Simulation summary

[r2SCAN+D3(BJ)] orthorhombic sulfur dioxide (SO₂) (Aea2): a-axis lattice constant = 5.851 angstrom, length of lattice vector c = 5.989 angstrom, crystallographic density Dx = 2.101 g/cm^3, mean nearest-neighbor separation = 1.438 angstrom, minimum S–neighbor distance d_min = 1.438 angstrom [experiment: a = 6.07, b = 5.94, c = 6.14 Å (143 K, diffraction, on the paper's own axes); SO2 (phase not stated): density 1.928 g/cm³ (82 K)]
[PBEsol] monoclinic Ag₂HgGeTe₂S₂ (C2): a-axis lattice constant = 8.423 angstrom, b = 11.71 angstrom, length of lattice vector c = 5.922 angstrom, crystallographic density Dx = 6.300 g/cm^3, mean nearest-neighbor separation = 2.463 angstrom, conventional unit cell angle β = 133.2 deg
[r2SCAN] orthorhombic RuW₃Ni₂Cu₂Al₈ (Fmmm): a-axis lattice constant = 6.443 angstrom, b = 11.48 angstrom, length of lattice vector c = 11.78 angstrom, crystallographic density Dx = 8.482 g/cm^3, mean nearest-neighbor separation = 2.518 angstrom
[r2SCAN] trigonal zinc oxide (ZnO) (P3m1), under biaxial strain of +3.6% in the (0001) plane: a-axis lattice constant = 3.354 angstrom, length of lattice vector c = 15.16 angstrom, crystallographic density Dx = 5.492 g/cm^3, mean nearest-neighbor separation = 1.999 angstrom, shortest O–neighbor distance in the first coordination shell = 1.994 angstrom, longest O–neighbour distance in the first coordination sphere = 2.007 angstrom [experiment: unstrained ZnO (zincite, P63mc): density 5.67 g/cm³]
[PBEsol] monoclinic SnAu₂SbBi₂ (Cm): a-axis lattice constant = 7.956 angstrom, b = 4.623 angstrom, length of lattice vector c = 9.220 angstrom, crystallographic density Dx = 10.85 g/cm^3, mean nearest-neighbor separation = 2.850 angstrom, conventional unit cell angle β = 108.2 deg
[HSE06+D3] triclinic C₁₈H₂₂Al₂O₄Se₂ (P1̄), under 1 GPa: a-axis lattice constant = 7.027 angstrom, b = 7.906 angstrom, length of lattice vector c = 9.509 angstrom, crystallographic density Dx = 1.745 g/cm^3, mean nearest-neighbor separation = 1.184 angstrom, shortest Se–neighbor distance in the first coordination shell = 1.892 angstrom [experiment: C18H22Al2O4Se2 (P-1): a = 7.582, b = 7.859, c = 9.786 Å (single crystal, 163 K, single-crystal X-ray diffraction, on the paper's own axes)]
[HSE06+D3] phenanthrene (C₁₄H₁₀): a-axis lattice constant = 8.532 angstrom, b = 5.928 angstrom, length of lattice vector c = 9.301 angstrom, crystallographic density Dx = 1.269 g/cm^3, mean nearest-neighbor separation = 1.137 angstrom, conventional unit cell angle β = 97.54 deg [experiment: a = 8.458, b = 6.164, c = 9.482 Å (synchrotron powder X-ray diffraction, on the paper's own axes)]
[r2SCAN] rhombohedral Nb₂V₃Mo (R3̄m): a-axis lattice constant = 5.123 angstrom, length of lattice vector c = 12.35 angstrom, crystallographic density Dx = 7.713 g/cm^3, mean nearest-neighbor separation = 2.681 angstrom, shortest Nb–neighbor distance in the first coordination shell = 2.974 angstrom, longest Nb–neighbour distance in the first coordination sphere = 3.137 angstrom